First-principles data

Compound	Space group	System	Method	Remark	Result	measured
PuCs$_{2}$BrCl$_{5}$	Cm	-	r2SCAN	doubtful: it includes the strain energy of another functional's geometry	ΔE$_{f}$ -2.2 eV per atom	-
RbNaAuBi	Ama2	-	HSE06	-	atomic volume 34 Å³ per atom	-
VYSe$_{4}$	I4$_{1}$/a	-	AM05	doubtful: the cell is unstable against strain in DFT	second-order elastic constant C$_{11}$ 96.02 GPa; second-order elastic constant C$_{12}$ 56.38 GPa; second-order elastic constant C$_{13}$ 50.28 GPa; second-order elastic constant C$_{33}$ 79.84 GPa; second-order elastic constant C$_{44}$ 10.74 GPa	-
Ga$_{4}$Zn$_{2}$Ca	I4/mmm	-	r²SCAN+SOC	-	atomic volume 18 Å³ per atom	-
La$_{3}$P$_{2}$Se	C2/m	-	vdW-DF3-opt2	-	density of electronic states g(E) within roughly 0.4 eV on either side of the Fermi level 0.328 states/eV per atom	-
Hf3ZrSe6Te2	P2/m	-	HSE06+D3(BJ)	-	ΔE$_{f}$ -1.4 eV per atom	-
Al$_{3}$Zn$_{2}$NiY$_{3}$	P-62m	-	r2SCAN	-	atomic volume 20 Å³ per atom	-
NbNaS$_{2}$	P-6m2	-	MACE-MPA-0+D3(BJ) (machine-learned potential)	-	ΔE$_{f}$ -1.4 eV per atom	-
ZnVBaF$_{6}$	P312	-	r2SCAN	without LO-TO splitting	highest Γ-point phonon frequency 436 1/cm	-
W$_{3}$Ta	Immm	-	SevenNet-l3i5 (machine-learned potential)	-	atomic volume 16 Å³ per atom	-
CsCl$_{3}$	R-3m	-	HSE06	-	atomic volume 50 Å³ per atom	-
RhIr$_{2}$Mg$_{3}$Si$_{3}$	P-62m	-	HSE06	-	ΔE$_{f}$ -0.6 eV per atom	-
CsClF$_{6}$	R-3m	[11-20] axis strained uniaxially by -1%	LDA	-	strain-induced change in total energy 0.053 meV atom⁻¹; uniaxial stress (tension positive) -0.127 GPa	-
GaAg$_{2}$Sr	R-3m	[1-100] axis strained uniaxially by +0.8%	SevenNet-0 (machine-learned potential)	without LO-TO splitting	highest Γ-point phonon frequency 132 1/cm	-
Cu$_{2}$AuPSe$_{4}$	I-42m	-	PBEsol+D4	-	calculated bandgap 0.0 eV	-
MgMoO4	Cmcm	-	PET-OMAD-S (machine-learned potential)	-	atomic volume 13 Å³ per atom	MgMoO4 (C2/m): volume 13.23 Å³/atom (293 K, diffraction)
NiRu$_{2}$W	I4/mmm	-	LDA	-	ΔE$_{f}$ 0.0 eV per atom	-
ordered Sn$_{0.375}$Ge$_{0.25}$Si$_{0.375}$	P3m1	-	PET-OMat-S (machine-learned potential)	-	lowest ω$_{opt}$(Γ) (< 0 if imaginary) 11.12 1/cm	-
Ag2HgGeS2Se2	Fmm2	-	PBEsol	-	atomic volume 24 Å³ per atom	-
Ag$_{4}$Au	I4/m	-	HSE06	-	atomic volume 18 Å³ per atom	-
Ni6Ga4MgAl	I4/mmm	-	PBEsol	-	ΔE$_{f}$ -0.4 eV per atom	-
Bi$_{2}$Lu$_{3}$SbO$_{6}$	C2/m	-	optPBE-vdW	-	ΔE$_{f}$ -2.6 eV per atom	-
RbNaZnSe2	I-4m2	-	HSE06	-	calculated min. direct gap 2.362 eV	-
SrZnAsH	P3m1	-	PBEsol	-	atomic volume 18 Å³ per atom	-
Sb$_{3}$GaSeS$_{3}$Te$_{2}$	Cm	-	PET-OMAD-S+D3(BJ) (machine-learned potential)	doubtful: the cells may differ in a second way, such as a distortion that only some of them made, so their differences needn't come from the stated change	Sb$_{3}$GaSe$_{4}$Te$_{2}$–Sb$_{3}$GaS$_{4}$Te$_{2}$ mixing energy (Cm endmembers as reference) -0.222 meV atom⁻¹	-
CuAl2-type FeGe$_{2}$	-	under uniaxial strain of -2.4% in the [001] direction, other dimensions fixed	r2SCAN	without LO-TO splitting	highest Γ-point phonon frequency 349 1/cm	-
Sb2Ga2S5Se	C2	-	r2SCAN	doubtful	orientationally averaged effective hole mass (harmonic average) 1.120 m₀	-
CsHS	P21/m	-	r2SCAN	-	shortest S–neighbor distance in the first coordination shell 1.344 angstrom; longest S–neighbour distance in the first coordination sphere 1.344 angstrom	-
AlBAs2	P-4m2	-1% biaxial strain in the (001) plane	AM05	-	strain-induced change in total energy 1.944 meV atom⁻¹; mean in-plane normal stress in the tension-positive convention -1.756 GPa	-
PtS-type PtO	-	-	r2SCAN	-	density of electronic states g(E) within roughly 0.4 eV on either side of the Fermi level 0.215 states/eV per atom; modulus of rigidity (Hill average) 43.62 GPa; Young's modulus (Voigt–Reuss–Hill average) 122.5 GPa; second-order elastic constant C$_{11}$ 282.6 GPa; second-order elastic constant C$_{12}$ 132.6 GPa; second-order elastic constant C$_{13}$ 190.8 GPa	-
SnCdNaTlS$_{4}$	I-4	-	HSE06	-	crystal density 4.438 g/cm3; mean distance to the closest neighbouring atom 2.569 angstrom; unit-cell parameter a 6.983 angstrom; c-axis lattice parameter 9.004 angstrom; mean distance between the thallium site and the 4 closest atoms 3.211 angstrom	-
ordered Sc$_{0.5}$In$_{0.25}$Al$_{0.25}$N	C2/m	[100] axis strained uniaxially by -2.4%	BEEF-vdW	-	strain-induced change in total energy 7.141 meV atom⁻¹; uniaxial stress (tension positive) -8.371 GPa	-